First-principles data

Q: What does DFT (PBEsol) give for the (001) surface plane of potassium sodium telluride KNaTe (space group Pnma) (14.1 Å thick)?
A: The ionization energy is 3.57 eV.

Q: What does PBEsol+D3(BJ) give for a 2D sheet of In2SeS (space group P-3m1) (3-layer) (remark: doubtful)?
A: The ionization energy is 5.89 eV.

Task: estimate the DFT (LDA) result for the (100) surface plane of indium aluminum phosphide InAl2P3 (space group Imm2) (5.9 Å thick).
Answer: ionization energy 5.64 eV

Q: What does AM05 give for the (001) surface plane of B1 RbF (8.6 Å thick)?
A: The ionization energy is 5.32 eV.

Task: estimate the HSE06@PBE result for the (11-20) surface plane of wurtzite SiGe (7.8 Å thick hydrogen-passivated film).
Answer: ionization energy 5.14 eV

Task: estimate the DFT (LDA) result for the (11-20) surface plane of magnesium yttrium carbide MgY2C2 (space group P-6m2) (7.5 Å thick).
Answer: ionization energy 3.12 eV

Experimentally, the (110) surface of InP (F-43m) has an ionisation energy of 5.85 eV ((110) face, photoemission).
Task: estimate the optB86b-vdW result for the (110) surface of zinc-blende InP (space group F-43m) (8.4 Å film).
Answer: ionization energy 5.36 eV

Task: estimate the DFT (PBEsol) result for the (010) surface plane of sodium lithium aluminum oxide NaLiAl2O4 (space group C2/m) (4.3 Å thick).
Answer: ionization energy 4.98 eV

Task: estimate the PBE+D3 result for a 2D sheet of P (biaxially strained in-plane by +0.8%).
Answer: ionization energy 5.06 eV

When AlN (P63mc) is measured, the ionisation energy is 9.5 eV (air-exposed epitaxial film, unchanged after sputter and anneal, synchrotron ARUPS).
Q: What does DFT (PBEsol) give for the (11-20) surface plane of aluminum nitride AlN (4.7 Å thick)?
A: The ionization energy is 5.43 eV.

Q: What does PBE0@PBE give for the (010) surface plane of Al6P4SbAs (space group Cm) (17.9 Å thick)?
A: The ionization energy is 5.83 eV.

In the lab, the (001) surface of TiO2 (P42/mnm) shows an ionisation energy of 7.57 eV (single crystal, (001) face, UPS work function plus XPS valence-band edge).
Q: What does hybrid DFT (HSE06) give for the (001) surface of rutile TiO2 (space group P42/mnm) (8.8 Å film)?
A: The ionization energy is 7.30 eV.